Computed values

When thorianite (thoria) is calculated with SevenNet-l3i5 (machine-learned potential), the volume is 14.8 Å3/atom. In experiments on it, the volume is 14.57 Å³/atom (diffraction).